Simulation summary

Crystal; Symmetry; Theory; Remark; Volume [Å³ per atom]; experiment
monoclinic Bi2Sb4SeTe8; C2/m; rVV10; -; 34.2; -
In3Al2AsSb4; I-4m2; PET-MAD-S 1.6 (machine-learned potential); -; 31.1; -
orthorhombic ordered Hf0.5Ti0.5Se2; Imma; r2SCAN meta-GGA; -; 24.3; -
monoclinic ScInSi2O7; C2; MACE-MPA-0 (machine-learned potential); -; 12.2; -
monoclinic intermetallic Hf5Pd; P2/m; SevenNet-0 (machine-learned potential); doubtful: it relaxed to a cell whose proportions differ from the given one's by over 8%; 21.0; -
Pt3SSe3Te2; Cm; GGA-PBEsol; -; 21.0; -
orthorhombic Zn2Cd2S3Se; Pmm2; PET-OMat-S (machine-learned potential); -; 23.9; -
hexagonal francium scandium selenide FrScSe2; P6_3/mmc; r2SCAN meta-GGA; -; 30.1; -
PtNi2Cu3; Cm; EAM (force field); -; 11.6; -
AuAlSe2; C2/m; r2SCAN meta-GGA; -; 22.9; -
tetragonal Cu2CdGeSe4; -; PET-MAD-S 1.6 (machine-learned potential); -; 23.2; -
orthorhombic nickel arsenide Ni5As2; Ibam; SevenNet-0 (machine-learned potential); -; 12.0; Ni5As2 (P63cm): volume = 11.98 Å³/atom (diffraction)
Ga5N2As2Sb; R3m; r2SCAN meta-GGA; -; 19.0; -
monoclinic CsRbAu2SSe; Pm; r2SCAN meta-GGA; -; 37.4; -
tetragonal barium gadolinium palladium oxide BaGd2PdO5; P4/mbm; r2SCAN meta-GGA; -; 14.3; volume = 14.25 Å³/atom (diffraction)
orthorhombic intermetallic Ca8Pd6CuAg; Fmm2; r2SCAN meta-GGA; -; 23.8; -
Hf2InC MAX phase; P63/mmc; r2SCAN meta-GGA; -; 17.5; -
TlSe-type In0.5Ga0.5Te; -; r2SCAN meta-GGA; -; 30.9; -
monoclinic HfZrTiPtS8; P2/m; HSE06+D3; -; 21.1; -
tetragonal intermetallic Zr2Sn; I4/mcm; PET-OMat-S (machine-learned potential); -; 23.0; -
orthorhombic magnesium tin oxide Mg2SnO4; Cmc2_1; MACE-MPA-0 (machine-learned potential); -; 11.1; -
BaSrHfS4; I4mm; GGA-PBEsol; -; 26.0; -
rocksalt LaS; Fm-3m; r2SCAN+D3(BJ)-ATM; -; 25.2; volume = 24.24 Å³/atom (diffraction)
monoclinic Hf3S4SeTe; Cm; r2SCAN+D3(BJ); -; 24.6; -
Sr3PbZr4Se12; Pm; r2SCAN meta-GGA; -; 26.4; -
monoclinic Hg3Zn3S4Te2; Cm; HSE06 hybrid DFT; -; 25.8; -
tetragonal scandium zirconium nitride ScZr4N4; I4/m; PET-MAD-S 1.6 (machine-learned potential); -; 13.4; -
orthorhombic intermetallic Ti6CrIr5; Cmmm; GGA-PBEsol; -; 14.3; -
rhombohedral TeSe2; R-3m; r2SCAN+D3(BJ); -; 27.6; -
monoclinic GaAl3P3Bi; Cm; SevenNet-l3i5 (machine-learned potential); -; 23.4; -
cubic YPo; Fm-3m; r2SCAN+SOC; -; 31.8; volume = 30.53 Å³/atom (diffraction)
orthorhombic tantalum niobium carbide TaNbC; Pmc2_1; HSE06 hybrid DFT; -; 13.8; -